Computed values

We ran PBEsol on SrCu2O2 [I41/amd] (-1% uniaxial strain along [001]) and found that its cell volume per atom is 14.3 A^3/atom.

We ran OFR2 on Al5GaN5As [No. 8] and found that its cell volume per atom is 12.1 A^3/atom.

When L1₂-ordered AgPt3 (+2% uniaxial strain along [110]) is calculated with r²SCAN, the cell volume per atom is 15.7 A^3/atom. Experiment gives unstrained AgPt3 (Pm-3m) a volume of 14.83 Å³/atom (diffraction).

We ran rVV10 on HfSeTe [No. 156] (+1% biaxial strain in the (0001) plane) and found that its cell volume per atom is 29.1 A^3/atom.